First-principles data

Calculations on Hf$_{5}$SSe$_{9}$ (space group Cm, monoclinic) with HSE06+D3(BJ) yield a theoretical bandgap energy of 1.18 eV.

With HSE06, we obtain for a (1 1 0)-oriented surface of WMoPt$_{4}$ (space group P4/mmm, tetragonal) (5.8 Å thin film) a theoretical bandgap energy of 0.00 eV.

Calculations on a (110)-oriented slab of MgAuSb (thickness ≈ 11 Å, indices referred to the ordered cell, Cd substituted for the outermost Mg) with HSE06 yield a theoretical bandgap energy of 0.00 eV.

Calculations on the (100) surface of Cd4ZnSeTe4 (space group I-4m2) (9.0 Å film) with optPBE-vdW yield a theoretical bandgap energy of 1.26 eV.

With HSE06, we obtain for LiBaBi (space group P4/nmm) a theoretical bandgap energy of 0.69 eV.

With HSE06, we obtain for a (0 1 0)-oriented surface of In$_{3}$AlN$_{2}$As$_{2}$ (space group Cm, monoclinic) (3.6 Å thin film) a theoretical bandgap energy of 2.31 eV.

In the lab, bulk HfGe2 (Cmcm) shows a band gap of 0 eV (a metal, no gap). Calculations on a (1 0 0)-oriented surface of ZrSi2-type hafnium digermanide (9.5 Å thin film) with WC yield a theoretical bandgap energy of 0.00 eV.

With SOGGA, we obtain for the (100) surface of Sc2Ni2Si (space group Immm) (3.9 Å film) a theoretical bandgap energy of 0.00 eV.

As measured, bulk Ni3Sn (P63/mmc) has a band gap of 0 eV (metallic, no gap). Calculations on the (10-10) surface of Ni3Sn (space group P63/mmc) (9.1 Å film) with WC yield a theoretical bandgap energy of 0.00 eV.

Calculations on Ni$_{2}$CuSn (space group Pmmm, orthorhombic) with HSE06 yield a theoretical bandgap energy of 0.00 eV.

Calculations on a (11$\bar{2}$0)-oriented surface of CoPt$_{2}$Pd (space group R$\bar{3}$m, rhombohedral) (5.4 Å thin film) with HSE06 yield a theoretical bandgap energy of 0.00 eV.

Calculations on a (1 0 0)-oriented surface of Na$_{2}$PtS$_{2}$ (space group Immm, orthorhombic) (10.6 Å thin film) with rSCAN yield a theoretical bandgap energy of 0.00 eV.